| Crystal | Space group | System | lab value | Method | Remark | Magnetization M [Bohr magnetons per atom] |
|---|---|---|---|---|---|---|
| CoIrHfSc | F-43m, No. 216 | +2% biaxial strain parallel to (110), zero out-of-plane strain | - | DFT-LDA | - | 0.1 |
| B2 MnNi | - | - | - | DFT-LDA | - | 2.0 |
| MnCuO2 | P-1, No. 2 | uniaxial strain ∥ [100]: +1%, transverse dimensions constant | - | PBEsol+U | - | 0.0 |
| CoMnGe | P63/mmc, No. 194 | - | saturation moment per atom 0.92 μB (Ni2In type, approximate) | PBEsol+SOC | - | 0.9 |
| SnFe | C2/m, No. 12 | alternating spin-up and spin-down (010) planes | - | r²SCAN | - | 0.0 |
| Co5FeGe3 | P63/mcm, No. 193 | - | - | r²SCAN | - | 0.8 |
| CuLaF6 | R-3m, No. 166 | - | - | LDA+U | - | 0.2 |
| AlFe2B2 MAB phase | - | - | saturation moment per atom 0.5 μB (orthorhombic AlFe2B2 type, powder, SQUID magnetometry) | LDA (VWN) | - | 0.4 |
| CoCaSr2S6 | P21/c, No. 14 | ferromagnetic | - | HSE | - | 0.1 |
| Al4PtCo2Ir | R-3m, No. 166 | - | - | HSE | - | 0.3 |
| C10H22MnN4O16P4 | P-1 | at 5 GPa | - | r²SCAN+rVV10 | - | 0.1 |
| Co4Cr | I4/m, No. 87 | - | - | WC | doubtful: the run may have ended in a false, metastable or unconverged electronic or spin state | 0.0 |
| TiCuBaH6 | F-43m, No. 216 | uniaxial strain ∥ [111]: +1%, transverse dimensions constant | - | GGA-PBEsol | doubtful: the cells may differ in a second way, such as a distortion that only some of them made, so their differences needn't come from the stated change | 0.1 |
| Cu2AgF4 | P-42m, No. 111 | under 1 GPa | - | vdW-DF-cx | - | 0.1 |
| Ta3Nb4Fe | P4/mmm | spins alternating (110) planes | - | mBEEF | - | 0.0 |
| CrPt3Se8 | C2/m | - | - | BEEF-vdW | - | 0.2 |
| NpSi2 | C2/c, No. 15 | uniaxial strain ∥ [010]: +3.6%, transverse dimensions constant | - | DFT-LDA | - | 0.0 |
| PbFCl-type NdSF | - | - | - | HLE17 | - | 1.0 |
| Pd9MnTa2 | I4/mmm, No. 139 | I4/mmm configuration, 56% heteroatomic pairs | - | HSE | - | 0.4 |
| Sn2VTiS8 | P-3m1, No. 164 | -2.4% biaxial strain parallel to (0001) | - | DFT-LDA | - | 0.1 |
| Fe3GaCd2 | P4/mmm | - | - | DFT-LDA | doubtful: it relaxed to a cell whose proportions differ from the given one's by over 8% | 0.9 |
| FeCo | C2/m, No. 12 | -1.5% biaxial strain parallel to (001) | unstrained FeCo (ordered CsCl type, Pm-3m): saturation moment per atom 2.5 μB (298 K, atomically ordered, approximate value) | GGA-PBEsol | doubtful | 0.0 |
| MnK2GeF6 | R-3, No. 148 | +2% biaxial strain parallel to (0001) | - | r²SCAN | - | 0.5 |
| PtMo2VTe8 | P2/m, No. 10 | - | - | rev-vdW-DF2 | - | 0.1 |
| Ni2MnTa | I4/mmm, No. 139 | - | - | GGA-PBEsol | - | 0.6 |
| PdPt4Fe5 | Pmmm, No. 47 | - | - | AM05 | - | 1.6 |
| Ir3FeHf2 | Cmmm, No. 65 | under uniaxial strain of -0.75% in the [001] direction | - | N12 | - | 0.3 |
| MnVCaP2 | I-4m2, No. 119 | - | - | r²SCAN | doubtful | 0.4 |
| Cu3RhTiHf | P4mm, No. 99 | - | - | GGA-PBEsol | - | 0.0 |
| SnRh2Np2 | P4/mbm, No. 127 | under uniaxial strain of +2% in the [001] direction | - | TASK | - | 1.5 |
| Hf2MnIn2S6 | C2/m, No. 12 | - | - | HSE | - | 0.5 |
| GaCo2Ir2Fe2Si | P-4m2, No. 115 | - | - | DFT-LDA | - | 1.0 |